Calculated properties

crystal & symmetry & system & functional & remark & result & measured \\
\hline
Sn2F3Br & Cmcm & - & SOGGA & - & one-third of the trace of the high-frequency dielectric tensor 4.377; mean long-wavelength refractive index 2.092 & - \\
IrAsTe & P2$_1$3 & - & DFT (PBEsol) & - & one-third of the trace of the high-frequency dielectric tensor 19.24; mean long-wavelength refractive index 4.387; optical birefringence (extraordinary minus ordinary) 0.000 & - \\
Cs$_2$I$_2$S$_5$O & Cm & - & DFT (r2SCAN) & - & one-third of the trace of the high-frequency dielectric tensor 4.683; mean long-wavelength refractive index 2.164 & - \\
BaN$_6$ & Fddd & - & EV93 & - & one-third of the trace of the high-frequency dielectric tensor 2.834; mean long-wavelength refractive index 1.683 & - \\
KRhSe2 & P-3m1 & - & DFT (PBEsol) & doubtful & one-third of the trace of the high-frequency dielectric tensor 11.98; mean long-wavelength refractive index 3.462 & - \\
Al$_2$Zn$_3$S$_5$Se & R3 & -1.5% isotropic strain within the (0001) plane & r2SCAN+D3(BJ) & - & one-third of the trace of the high-frequency dielectric tensor 5.128; mean long-wavelength refractive index 2.264; optical birefringence (extraordinary minus ordinary) 0.029 & - \\
monoclinic Cu$_2$SiS$_3$ & Cc & +1.5% isotropic strain within the (001) plane & r2SCAN+D3(BJ) & - & one-third of the trace of the high-frequency dielectric tensor 7.813; mean long-wavelength refractive index 2.795 & - \\
chalcopyrite MgGeP$_2$ & - & - & DFT (PBEsol) & doubtful & one-third of the trace of the high-frequency dielectric tensor 9.728; mean long-wavelength refractive index 3.119 & - \\
AlGaInBAs$_4$ & I-4 & in the unit cell of InGaAlBP$_4$ & DFT (r2SCAN) & doubtful & one-third of the trace of the high-frequency dielectric tensor 10.36; mean long-wavelength refractive index 3.219 & - \\
Ti$_2$HfO$_6$ & C2 & - & DFT (PBEsol) & - & one-third of the trace of the high-frequency dielectric tensor 5.379; mean long-wavelength refractive index 2.319 & - \\
HgBeMg$_2$S$_4$ & R3m & - & DFT (PBEsol) & doubtful & one-third of the trace of the high-frequency dielectric tensor 5.587; average lattice thermal conductivity at room temperature 2.181 W/(m K); phonon thermal conductivity perpendicular to the c-axis at room temperature 2.871 W/(m K); c-axis lattice thermal conductivity at room temperature 0.801 W/(m K); lattice thermal conductivity (κ$_{xx}$ + κ$_{yy}$ + κ$_{zz}$)/3 at room temperature with one isotope per element 2.204 W/(m K); mean long-wavelength refractive index 2.364 & - \\
InAlZnO$_4$ & Imma & - & DFT (PBEsol) & - & one-third of the trace of the high-frequency dielectric tensor 4.126; mean long-wavelength refractive index 2.031 & - \\
Cu$_3$Ga$_2$LaO$_6$ & C2/m & - & DFT (PBEsol) & doubtful: it relaxed to a cell whose proportions differ from the given one's by over 8% & one-third of the trace of the high-frequency dielectric tensor 5.888; mean long-wavelength refractive index 2.426 & - \\
Sc3CuO6 & P-1 & +1.5% biaxial strain in the (010) plane & DFT (r2SCAN) & doubtful & one-third of the trace of the high-frequency dielectric tensor 6.056; mean long-wavelength refractive index 2.461 & - \\
ZnAg$_2$SiS$_2$Te$_2$ & C2 & - & DFT (PBEsol) & doubtful & one-third of the trace of the high-frequency dielectric tensor 9.370; mean long-wavelength refractive index 3.061 & - \\
BiInLu$_2$O$_6$ & R3 & - & AK13 & - & one-third of the trace of the high-frequency dielectric tensor 4.481; mean long-wavelength refractive index 2.117; optical birefringence (extraordinary minus ordinary) -0.053 & - \\
AuLaSrSTe$_2$ & Cmcm & +1.6% biaxial strain parallel to (001), zero out-of-plane strain & DFT (r2SCAN) & doubtful & one-third of the trace of the high-frequency dielectric tensor 8.163; mean long-wavelength refractive index 2.857 & - \\
Ca$_8$BaAs$_6$ & R-3 & - & DFT (r2SCAN) & - & one-third of the trace of the high-frequency dielectric tensor 6.710; mean long-wavelength refractive index 2.590 & - \\
α-SrSiO$_3$ & - & +3.6% isotropic strain within the (001) plane & r2SCAN+D3(BJ) & - & one-third of the trace of the high-frequency dielectric tensor 2.591; mean long-wavelength refractive index 1.610 & unstrained SrSiO3 (C2/c): refractive index = 1.637 (at 589 nm, greatest principal value, immersion method) \\
InLi$_2$RbBr$_5$Cl & P1 & - & DFT (r2SCAN) & - & one-third of the trace of the high-frequency dielectric tensor 2.784; mean long-wavelength refractive index 1.669 & - \\
Zn$_2$HgBeS$_4$ & R3m & uniaxially strained by +1.5% along [1-100], zero transverse strain & DFT (PBEsol) & doubtful & one-third of the trace of the high-frequency dielectric tensor 6.816; mean long-wavelength refractive index 2.611 & - \\
Ca$_2$SF$_2$ & I4/mmm & - & DFT (PBEsol) & - & one-third of the trace of the high-frequency dielectric tensor 3.983; mean long-wavelength refractive index 1.996; optical birefringence (extraordinary minus ordinary) -0.190 & - \\
y-Y$_2$Si$_2$O$_7$ & - & - & r2SCAN+D3(BJ)-ATM & - & one-third of the trace of the high-frequency dielectric tensor 3.106; mean long-wavelength refractive index 1.762 & Y2Si2O7 (phase not stated): refractive index = 1.738 (at 589 nm, middle principal value) \\
B$_2$NP & I-42d & - & EV93 & - & one-third of the trace of the high-frequency dielectric tensor 7.640; mean long-wavelength refractive index 2.764; optical birefringence (extraordinary minus ordinary) -0.002 & - \\